1. In3BiTe2 (space group I4/mmm): MACE-MPA-0 (machine-learned potential) elastic constant C44 9.73 GPa, Poisson's ratio (Hill average) 0.326, longitudinal speed of sound in a polycrystal 2.831 km/s, transverse speed of sound in a polycrystal 1.437 km/s, elastic Debye temperature 152.5 K
2. rock-salt SrO (space group Fm-3m): r2SCAN volume 17.3 Å³/atom [measured: volume 17.19 Å³/atom (298 K, diffraction)]
3. cubic Mo₃W₅ (space group Im3̄m), using the Nb₃W₅ cell parameters: HSE03+SOC computed band gap 0.00 eV
4. alpha-Ti (space group P63/mmc), +6.75% shear strain between [0001] and [11-20]: HSEsol (remark: doubtful: the average over energy may be far from the value at the Fermi level itself, and can even change the other way) density of states within about 0.2 eV of the Fermi level 0.590 states/eV per atom